DFT results

Formula & Symmetry & Case & Functional & Remark & Result & experiment \\
\hline
NaIrS2 & R3m & - & DFT (PBEsol) & doubtful & average high-frequency dielectric constant 10.11; long-wavelength refractive index n$_∞$ averaged over polarisation directions 3.179 & - \\
CuHg$_2$BSe$_4$ & I-4 & - & HSE06 hybrid DFT & - & CBM effective mass 0.08 m_0 & - \\
SnSc4Te7 & P-3m1 & - & OFR2 & doubtful: it includes the strain energy of another functional's geometry & heat of formation -1.10 eV atom⁻¹ & - \\
ordered Cu$_2$Te$_{0.5}$Se$_{2.5}$ & I4/m & - & TM & doubtful: it includes the strain energy of another functional's geometry & heat of formation 0.01 eV atom⁻¹ & - \\
Cu$_2$GaAlO$_4$ & Pnnm & - & PBE0 & - & calculated minimum direct band gap 3.860 eV & - \\
HfNbMo$_2$C$_4$ & Pmm2 & - & PET-OMAD-S (machine-learned potential) & - & V/N 10.9 Å^3/atom & - \\
Pb$_2$ZrTiO$_6$ & Cm & -4.5% biaxial strain in the (010) plane & optB88-vdW & - & energy relative to the unstrained structure 45.86 meV/atom; average in-plane stress (tensile positive) -12.39 GPa & - \\
AgLi4NBr2 & R-3m & - & HSE06 hybrid DFT & - & calculated minimum direct band gap 1.549 eV; hole effective mass m$_h$* harmonically averaged over directions 0.997 m_0; VRH shear modulus G 16.57 GPa; Hill-averaged Young's modulus 43.62 GPa; elastic stiffness constant C$_{11}$ 64.03 GPa; elastic stiffness constant C$_{12}$ 28.39 GPa & - \\
SrCu$_3$Zn$_2$ & P6/mmm & on the lattice of SrRh3Zn2 & DFT (PBEsol) & - & ρλ along the c-axis 7.168 10⁻¹⁶ Ω m² & - \\
ordered Sc2S0.5Se0.5Te2 & Pm & - & LAK & - & hole effective mass m$_h$* harmonically averaged over directions 0.323 m_0 & - \\
K2FeGeTe4 & I-42m & -1% uniaxial strain along [001] & r2SCAN meta-GGA & - & average Poisson strain 0.189 % & - \\
CuGeF6 & P-1 & - & r2SCAN meta-GGA & doubtful & CBM effective mass 6.27 m_0 & - \\
In2Al3As3P2 & R3m & +0.5% biaxial strain in the (0001) plane & r2SCAN meta-GGA & - & calculated minimum direct band gap 1.821 eV & - \\
Nb$_2$Ti$_2$GeSi & P4mm & - & r²SCAN+SOC & - & V/N 16.0 Å^3/atom & - \\
ordered Sc$_{0.25}$Al$_{0.75}$N & Pm & - & DFT (PBEsol) & - & average high-frequency dielectric constant 5.271; long-wavelength refractive index n$_∞$ averaged over polarisation directions 2.296 & - \\
skippenite (Bi2Se2Te) & R-3m & - & HSE06+D3(BJ) & - & V/N 28.9 Å^3/atom & volume = 29.43 Å³/atom (diffraction) \\
In$_2$SiSTe$_2$ & P3m1 & - & r²SCAN+rVV10 & doubtful: it includes the strain energy of another functional's geometry & heat of formation -0.19 eV atom⁻¹ & - \\
LaRu$_2$BGe$_2$ & P4/mmm & - & HSE06 hybrid DFT & - & calculated band gap 0.00 eV & - \\
Cs$_3$NaMoWO$_8$ & P3m1 & - & DD-RSH-CAM & - & calculated minimum direct band gap 8.990 eV & - \\
yellow HgI$_2$ & Cmc2$_1$ & at 1 GPa & rVV10 & - & lowest zone-center optical phonon frequency (negative if imaginary) 13.76 cm^-1 & - \\
ordered SnS0.5Se0.5Te & P3m1 & - & DFT-LDA & - & DOS within ~0.2 eV of E$_F$ 0.408 states/eV per atom & - \\
L12 VPd$_3$ & - & +2.25% uniaxial strain along [111] & r2SCAN meta-GGA & not the ground state & average electron speed at the Fermi level 2.929 10⁵ m/s; maximum local spin moment 1.749 μB & - \\
Ca$_4$HfGe$_3$O$_{12}$ & P-1 & - & HSE06 hybrid DFT & - & calculated minimum direct band gap 5.044 eV & - \\
Al & Fm-3m & - & WC & - & DOS within ~0.2 eV of E$_F$ 0.380 states/eV per atom; average electron speed at the Fermi level 14.90 10⁵ m/s; ħω_p (directional average) 12.42 eV; directionally averaged resistivity–mean free path product 5.033 10⁻¹⁶ Ω m² & plasma energy = 14.98 eV, product of resistivity and mean free path = 7.6 10⁻¹⁶ Ω m² (single crystal, by Fuchs' model, residual resistivity against thickness) \\